First-principles data

Hf2WMo3N6 (P3m1), +0.8% uniaxial strain along [0001] | PET-OMAD-S (machine-learned potential) | V/N: 10 Å^3/atom
L21 TiFe2Sn, -1.6% biaxial strain in the (001) plane | GGA-PBEsol | V/N: 13 Å^3/atom [lab value: unstrained TiFe2Sn (Fm-3m): volume 13.96 Å³/atom (diffraction)]
SrGd2FeS5 (I4/mcm) | PBE+U | V/N: 22 Å^3/atom
Ti2Pt2SiGe (P-4m2), -3.6% uniaxial strain along [100] | PET-OMAD-S (machine-learned potential) | V/N: 17 Å^3/atom
LaPdRuSn2 (I-4m2), +1.6% uniaxial strain along [001] | PET-OMAD-S (machine-learned potential) | V/N: 22 Å^3/atom
LiLaZn4Ge4 (P4mm), -1.5% uniaxial strain along [110] | GGA-PBEsol | V/N: 19 Å^3/atom
Nb2AlNi (Pmm2), at 8 GPa | GGA-PBEsol | V/N: 14 Å^3/atom
LiAg3H4F8 (R-3m), at 6 GPa | LDA | V/N: 11 Å^3/atom